{"compound": "SrRh3Sb2", "space_group": "C2/m", "method": "PBEsol", "net magnetic moment [μB/atom]": 0.00}
{"compound": "Ca2ZnP2", "space_group": "Cmc21", "method": "r2SCAN", "density [g/cm³]": 3.14, "energy above competing phases [meV/atom]": -65, "cohesive energy [eV/atom]": 3.65}
{"compound": "CaPd₅P₂(110)", "space_group": "Immm", "method": "r2SCAN", "work function [eV]": 3.78}
{"compound": "Ta₈Mo", "space_group": "I4/mmm", "method": "r2SCAN", "elongation of the equilibrium shape": 1.01, "flatness of the equilibrium shape": 1, "mean surface energy of the equilibrium shape [J/m²]": 2.68, "formation energy of a 5 nm particle [eV per atom]": 0.329, "sphericity of the equilibrium shape": 0.96}
{"compound": "Ba3W2O9", "space_group": "R-3c", "method": "r2SCAN", "elongation of the equilibrium shape": 1, "flatness of the equilibrium shape": 1.451, "share of the equilibrium shape on its main form of face [%]": 73, "mean surface energy of the equilibrium shape [J/m²]": 0.49, "formation energy of a 5 nm particle [eV per atom]": -2.855, "sphericity of the equilibrium shape": 0.87}
{"compound": "Na₂SO₃", "space_group": "P-3", "system": "spin-unpolarized", "method": "r2SCAN", "volume [Å³/atom]": 13.0, "lab value": "Na2SO3 (P-3): volume = 13.10 Å³/atom (diffraction)"}
{"compound": "Y₄Se₇(201)", "space_group": "P-42m", "method": "r2SCAN+rVV10", "work function [eV]": 3.58}
{"compound": "Nb₆Zn₇", "space_group": "R-3m", "method": "r2SCAN", "bulk modulus [GPa]": 162}
{"compound": "Sr₈Mn₄Ge₇SiO₄S₂₄", "space_group": "Cm", "method": "HSE06", "calculated band gap with spin-orbit coupling [eV]": 3.52}
{"compound": "RbLiSnF₆", "space_group": "P-31c", "method": "HSE06", "calculated least direct gap [eV]": 8.08, "calculated band gap with spin-orbit coupling [eV]": 8.03}
{"compound": "GdTiO3", "space_group": "Pnma", "method": "r2SCAN+rVV10", "largest atomic moment [μB]": 6.80, "magnetisation [T]": 1.20, "lead of parallel spins over the best other order [meV per magnetic atom]": -35, "lab value": "saturation moment per atom = 1.2 μB (single crystal, magnetometry)"}
{"compound": "Fe₇In(PO₄)₈(102)", "space_group": "P1", "method": "r2SCAN+U", "remark": "perhaps lowered by a distortion", "surface energy [J/m2]": 0.55}
{"compound": "Ga₈O₅(BO₄)(BO₃)₃", "space_group": "Cm", "method": "HSE06", "calculated band gap [eV]": 4.80, "lab value": "Ga8O5(BO4)(BO3)3 (C2/m): band gap = 4.46 eV (powder, sol-gel synthesis)"}
{"compound": "MgCu2Ga3", "space_group": "Immm", "system": "(121) surface", "method": "r2SCAN", "work function [eV]": 4.26}
{"compound": "La2Pd2Al", "space_group": "C2/c", "system": "(100) surface", "method": "r2SCAN", "work function [eV]": 2.52}
{"compound": "YCuSb2", "space_group": "P4/nmm", "method": "r2SCAN", "density [g/cm³]": 7.19, "energy above competing phases [meV/atom]": 1, "cohesive energy [eV/atom]": 3.97, "states at Fermi level [per eV per atom]": 0.30}
{"compound": "Gd₂Ni₂Al", "space_group": "Immm", "method": "r2SCAN+rVV10", "density [g/cm³]": 8.15, "energy above competing phases [meV/atom]": -12, "cohesive energy [eV/atom]": 4.89, "states at Fermi level [per eV per atom]": 0.69}
{"compound": "Sr2ZnP2", "space_group": "Cmc21", "method": "HSE06", "calculated least direct gap [eV]": 1.58, "calculated band gap with spin-orbit coupling [eV]": 1.54}
{"compound": "Sr2PbO4", "space_group": "Pbam", "method": "HSE06", "calculated least direct gap [eV]": 2.95, "calculated band gap with spin-orbit coupling [eV]": 2.76, "density [g/cm³]": 6.81, "energy above competing phases [meV/atom]": -36, "lab value": "optical gap = 1.75 eV (roughly, at room temperature, by diffuse reflectance, on a powder)"}
{"compound": "La₂Cu₂Ag", "space_group": "P4/mbm", "system": "Va(Cu) (q = 0), under copper-rich conditions", "method": "r2SCAN", "formation energy [eV]": 0.32}
{"compound": "ordered Mg₀.₅Zn₁.₅Ga", "space_group": "Immm", "method": "r2SCAN+rVV10", "formation energy [eV/atom]": -0.04}
{"compound": "Ta₄AlC₃", "space_group": "P6₃/mmc", "method": "r2SCAN", "formation energy [eV/atom]": -0.66}
{"compound": "Li₄TaNb₃O₁₂", "space_group": "R3", "system": "Sn(Ta)", "method": "the study of a defect in DD-RSH-CAM (with r2SCAN's lattice and size correction)", "defect's donor level by DD-RSH-CAM, below the conduction-band bottom [eV]": 4.40, "defect's acceptor level by DD-RSH-CAM, above the valence-band top [eV]": 2.02, "defect's deepest level by DD-RSH-CAM, from the nearer band edge [eV]": 2.02}
{"compound": "Zn8Te7S", "space_group": "F-43m", "method": "r2SCAN+rVV10", "bulk modulus [GPa]": 54}
{"compound": "NiIrSi", "space_group": "Pnma", "system": "(210) surface", "method": "the study of adsorption in HSE06 (starting from r2SCAN's structures)", "adsorption energy of CO by HSE06 [eV]": -2.186}
{"compound": "Sr₃Sc₄O₉", "space_group": "R3", "method": "r2SCAN", "volume [Å³/atom]": 13.7}
{"compound": "Sr₂LaSbO₆", "space_group": "P2₁/c", "method": "HSE06", "calculated band gap [eV]": 5.52}
{"compound": "K₂Sc₂B₂TeO₁₀", "space_group": "P2₁/c", "method": "r2SCAN", "density [g/cm³]": 4.02, "energy above competing phases [meV/atom]": 37, "cohesive energy [eV/atom]": 5.67}
{"compound": "SiAs₂Se₄", "space_group": "R-3m", "method": "the study of doping limits (r2SCAN+rVV10, against HSE06's band edges)", "n-type doping limit below the conduction-band bottom [eV]": 1.755, "p-type doping limit above the valence-band top [eV]": 1.56}
{"compound": "LiGe₂Te₃", "space_group": "Pnma", "method": "r2SCAN+rVV10", "density [g/cm³]": 5.55, "energy above competing phases [meV/atom]": 45, "cohesive energy [eV/atom]": 3.18, "states at Fermi level [per eV per atom]": 0.20}
{"compound": "SnTa2O6", "space_group": "C2/c", "method": "the study of doping limits (r2SCAN, against HSE06's band edges)", "n-type doping limit below the conduction-band bottom [eV]": 0.83}
{"compound": "MgCu₃Au₄", "space_group": "I4/mmm", "system": "Va(Cu) (q = 0)", "method": "r2SCAN", "change of the net moment by a vacancy [μB]": 0.00}